DFT results

Ga2GeO5 [Pnnm] was studied in HSE06, where its computed least direct gap equals 4.50 eV, its density equals 4.92 g/cm³ and its energy above competing phases equals -4 meV/atom. Experiment gives it a density of 4.98 g/cm³.
Within r2SCAN, KAlO2 [Fd-3m] is found to have a density of 2.56 g/cm³, an energy above competing phases of 80 meV/atom and a cohesive energy of 5.26 eV/atom.
Mn2VGe [I4/mmm] was studied in r2SCAN, where its net magnetic moment equals 1.18 μB per atom.
L10 FeNi [P4/mmm] was studied in the RPA on formation and cohesion (on r2SCAN's orbitals), where its cohesive energy by the RPA equals 4.33 eV per atom and its formation energy by the RPA equals -0.095 eV per atom.
Within r2SCANh, ZrGeO4 [I41/a] is found to have a computed least direct gap of 5.73 eV, a density of 6.07 g/cm³ and an energy above competing phases of -17 meV/atom.
Ti3Te4 [P63/m] was studied in r2SCAN, where its formation energy equals -0.86 eV per atom.
Within derived from the RPA on the spins' coupling (on r2SCAN+U's orbitals), NaCu3F7 [C2/c] is found to have a lead of the best antiparallel order over parallel spins by the RPA of 11 meV per magnetic atom.
Within r2SCAN, LiI [P63mc] is found to have a density of 3.37 g/cm³, an energy above competing phases of -951 meV/atom and a cohesive energy of 2.81 eV/atom. When LiI (Fm-3m) is measured, the cohesive energy is 529 kJ/mol (heats of formation). When LiI (cubic, Fm-3m) is measured, the density is 4.08 g/cm³.
MnNi6As [Fm-3m] was studied in r2SCAN, where its magnetisation μ0M in r2SCAN equals 0.91 T.
Within r2SCAN, Ti9O2N4 [P-3c1] is found to have a density of 5.17 g/cm³, an energy above competing phases of 42 meV/atom, a cohesive energy of 6.31 eV/atom and a states at Fermi level of 0.42 per eV per atom.
Within PBEsol, the (01-15) surface of Zr3TiN4 [R-3m] is found to have a surface energy of 1.98 J/m².
Within r2SCAN+rVV10, the (100) surface of Li2SrSiSe4 [I-42m] is found to have a surface energy of 0.52 J/m².
SiPN3 [P21] (start: r²SCAN) was studied in GW (G0W0 from r2SCAN), where its computed band gap equals 6.78 eV.
Li3Cu13(1 1 1) [Im-3m] was studied in r2SCAN, where its surface energy equals 1.31 J/m².
Within r2SCAN+rVV10, the (0001) surface of K3Cu3P2 [R-3m] is found to have an ionization potential of 2.02 eV.
Fe2ReAl [Fm-3m] was studied in r2SCAN, where its volume equals 12.8 Å³ per atom.
CaCu3Ru4O12 [Im-3] was studied in r2SCAN, where its formation energy equals -1.29 eV per atom.
Within r2SCAN, Ag2Au2In [C2/c] is found to have a computed band gap of 0.00 eV.
Within r2SCAN, Li3Ni4SbO8(1 1 4) [I4/mmm] (remark: may be polar) is found to have a surface energy of 1.47 J/m².
Li2SrSnTe4 [I-42m] was studied in r2SCAN+rVV10, where its density equals 4.79 g/cm³, its energy above competing phases equals 21 meV/atom and its cohesive energy equals 3.34 eV/atom.
Within r2SCAN+rVV10, AsTe3 [R-3m] is found to have a bulk modulus of 62 GPa.
Within r2SCAN, Zr2CdZn2 [I4/mmm] is found to have a bulk modulus of 95 GPa.
Within RPBE, Rh4Zn3As(1 0 0) [P4/mmm] is found to have an adsorption energy of whole H2 in RPBE of -0.24 eV.
Bi2MnScO6 [C2/c] was studied in HSE06, where its formation energy equals -1.93 eV per atom.
CON6 [Pnma] was studied in r2SCAN+rVV10, where its shear modulus equals 6 GPa and its Young's modulus equals 17 GPa.
Sr3Si2As4 [C2/c] was studied in HSE06, where its computed band gap equals 1.54 eV.
Within r2SCAN+rVV10, CuMgInTe3(5 1 -2) [Cm] is found to have a surface energy of 0.47 J/m².
beta-V2O5 [P21/m] was studied in HSE06, where its computed band gap equals 2.89 eV. When V2O5 (orthorhombic layered (Pmmn)) is measured, the optical gap is 2.38 eV (optical reflectance).
Within an optimally tuned hybrid with spin-orbit coupling, TlLa3O6 [Cmc21] is found to have a computed band gap of 3.66 eV.
Within r2SCAN+rVV10, Rb4H4Te2O10·10H2O [P-1] is found to have a bulk modulus of 32 GPa.
beta1-NiZn [P4/mmm] was studied in r2SCAN, where its density equals 8.91 g/cm³, its energy above competing phases equals -51 meV/atom, its cohesive energy equals 3.32 eV/atom and its states at Fermi level equals 0.27 per eV per atom.
Li2Mo(PO4)2 [P-3] was studied in r2SCAN+U, where its density equals 3.32 g/cm³ and its energy above competing phases equals 34 meV/atom.